{"compound": "SrS (strontium sulfide)", "space_group": "#225", "system": "lattice parameters set to CaS values", "method": "revPBE", "hole effective mass (harmonic mean over directions) [m_0]": 0.495}
{"compound": "fluorite-type O2Si", "space_group": "#225", "method": "PBEsol", "density [g/cm³]": 4.273, "average nearest-neighbor distance [Å]": 1.965, "a-axis length [Å]": 4.537, "closest interatomic contact involving silicon [Å]": 1.965, "measured": "O2Si (phase not stated): density = 2.65 g/cm³ (crystalline)"}
{"compound": "alpha-Li2O", "system": "-3% equibiaxial strain in (001)", "method": "LDA", "strain energy [meV per atom]": 11.67, "⟨σ∥⟩ (tension positive) [GPa]": -8.064}
{"compound": "3R-CaSi2", "system": "at 2 GPa", "method": "r2SCAN", "remark": "doubtful", "phonon-limited basal-plane resistivity at room temperature [μΩ-cm]": 47.20, "c-axis electron-phonon resistivity at room temperature [μΩ-cm]": 31.72, "electron-phonon mass enhancement parameter λ": 0.154, "electronic mean free path ℓ at room temperature [nm]": 15.40, "measured": "CaSi2 (3-layer polytype, R-3m) at ambient pressure: resistivity = 33.2 μΩ cm (polycrystal, 273 K)"}
{"compound": "cubic Na2S", "system": "-2% equibiaxial strain in (001)", "method": "MACE-MPA-0+D3(BJ) (machine-learned potential)", "volume [Å^3/atom]": 21.9, "measured": "unstrained Na2S (Fm-3m): volume = 23.39 Å³/atom (diffraction)"}
{"compound": "SrSe (strontium selenide)", "space_group": "#225", "system": "lattice parameters set to BaSe values", "method": "rSCAN", "effective mass of electrons [m_0]": 0.23}
{"compound": "ScYN2 (scandium yttrium nitride)", "space_group": "#160", "method": "PET-OMat-S+D3(BJ) (machine-learned potential)", "lowest q = 0 optical phonon frequency ν_opt (minus sign if imaginary) [cm⁻¹]": 115.0}
{"compound": "CCdSe3", "space_group": "#167", "method": "r2SCAN", "remark": "doubtful", "effective mass of electrons [m_0]": 0.33}
{"compound": "AlCMo2", "space_group": "#187", "system": "lattice parameters set to Mo2CSi values", "method": "r2SCAN", "phonon-limited basal-plane resistivity at room temperature [μΩ-cm]": 27.27, "c-axis electron-phonon resistivity at room temperature [μΩ-cm]": 79.71, "electron-phonon mass enhancement parameter λ": 0.615, "electronic mean free path ℓ at room temperature [nm]": 3.299}
{"compound": "rock-salt LiCl", "space_group": "Fm-3m", "system": "-3% biaxial strain in the (110) plane", "method": "HSE06@PBE", "calculated energy band gap [eV]": 7.78, "measured": "unstrained LiCl (rock salt, Fm-3m): band gap = 9.4 eV (mostly low-temperature values)"}
{"compound": "fcc Ir", "space_group": "#225", "system": "+3% equibiaxial strain in (001)", "method": "PBEsol", "phonon-limited basal-plane resistivity at room temperature [μΩ-cm]": 5.572, "c-axis electron-phonon resistivity at room temperature [μΩ-cm]": 6.010, "electron-phonon mass enhancement parameter λ": 0.482, "electronic mean free path ℓ at room temperature [nm]": 7.085, "measured": "unstrained Ir (Fm-3m): resistivity = 4.7 μΩ cm (polycrystal, 273 K, handbook value), electron–phonon coupling constant = 0.34 (by McMillan's formula); unstrained Ir (fcc, Fm-3m): resistivity = 5.3 μΩ cm (273 K)"}
{"compound": "Al", "space_group": "I41/amd", "method": "PET-OMAD-S (machine-learned potential)", "volume [Å^3/atom]": 18.8, "measured": "Al (Fm-3m): volume = 16.60 Å³/atom (diffraction)"}